Simulation summary

SCAN gives hexagonal perovskite Ba5Ta4O15 a calculated least direct gap of 3.67 eV. As measured, LiCuVO4 (Imma) has a = 5.652, b = 5.81, c = 8.75 Å (diffraction, on the paper's own axes). PBE+D3 predicts that LiCuVO4 (Imma) has a lattice constant a of 5.656 Å, a lattice constant b of 5.749 Å and a lattice constant c of 8.792 Å. r2SCAN meta-GGA gives LiBH4 (Pnma) a volume of 8.6 Å³ per atom. As measured, MnS2 (Pa-3) has a volume of 18.76 Å³/atom (diffraction). PET-OMat (a learned potential that was trained on PBE), at its own relaxed structure and not DFT's predicts that hauerite (MnS2) (Pa-3) has a volume of 18.9 Å³ per atom. In the lab, HgIn2Se4 (I-4) shows a band gap of 1.58 eV (experimental column of Table 2). HSE06 hybrid DFT gives defect chalcopyrite HgIn2Se4 a calculated least direct gap of 1.50 eV. HSEsol gives hcp Y (P63/mmc) a spin moment of Y of 0.40 μB. Measurements on GaS (P63/mmc) find a = 3.585, c = 15.5 Å (hP8). LAK gives β-GaS (P63/mmc) a lattice constant a of 3.658 Å and a lattice constant c of 15.829 Å. Experimentally, AlN (P63mc) has a zone-centre LO phonon of 27.5 THz. r2SCAN+D3 predicts that wurtzite AlN (remark: the highest of several in any direction) has a LO phonon at Γ of 934 cm⁻¹. HSEsol gives scheelite-type BaWO4 (I41/a) a volume of 16.3 Å³ per atom. HSE06+D3 gives Mn3O4 (I41/amd) (remark: D3 may have made this false) a calculated band gap of 2.88 eV. When NaH (Fm-3m) is measured, a = 4.89 Å (rock salt). optB88-vdW gives NaH (Fm-3m) a lattice constant a of 4.791 Å. As measured, Na2Te (Fm-3m) has a formation enthalpy of -353 kJ/mol (cubic, 298 K). BEEF-vdW, with its ensemble's spread gives Na2Te (Fm-3m) a formation energy of -0.96 eV per atom. As measured, Ba2BiInSe5 (Cmc21) has an optical gap of 1.4 eV (powder, 298 K, diffuse reflectance). HSE06 with spin-orbit coupling predicts that Ba2BiInSe5 (Cmc21) (structure from r2SCAN with the rVV10 vdW correction) has a calculated band gap of 1.64 eV. revTPSS predicts that AlBr3 (P21/c) (remark: it relaxed far from the starting structure) has a calculated band gap of 4.87 eV. Measurements on CdSnAs2 (I-42d) find a band gap of 0.26 eV. TASK predicts that chalcopyrite CdSnAs2 (I-42d) (on the r2SCAN+rVV10 structure) has a calculated least direct gap of 0.41 eV. As measured, RbPb2Cl5 (P21/c) has a band gap of 4.83 eV (monoclinic). r2SCANh predicts that RbPb2Cl5 (P21/c) (structure from r2SCAN with the rVV10 vdW correction) has a calculated band gap of 4.67 eV. Experiment gives NdIr2 (Fd-3m) a formation enthalpy of -203 kJ/mol (give or take 0.016, by direct synthesis calorimetry). DFT (PBEsol) predicts that NdIr2 (Fd-3m) has a formation energy of -0.68 eV per atom. G0W0 from PBE gives Ca5(BO3)3F (Cm) (structure from r2SCAN relaxation) a calculated band gap of 7.03 eV. r2SCAN+D4 predicts that Cs2SO4 (Pnma) has a calculated band gap of 6.13 eV. As measured, NaF (Fm-3m) has an electronic permittivity of 1.74. r2SCAN meta-GGA gives rock-salt NaF (structure from r2SCAN with the rVV10 vdW correction) an electronic permittivity of 1.82. r2SCAN meta-GGA gives AlB2-type CrB2 a cohesive energy of 5.64 eV per atom. r2SCAN0 gives PbFe12O19 (P63/mmc) a calculated least direct gap of 4.52 eV. r2SCAN meta-GGA gives YB6 (Pm-3m) a cohesive energy of 6.34 eV per atom. Experiment gives Mg(OH)2 (P-3m1) a formation enthalpy of -925 kJ/mol (trigonal). HSE06 hybrid DFT gives brucite Mg(OH)2 (P-3m1) a formation energy of -1.79 eV per atom.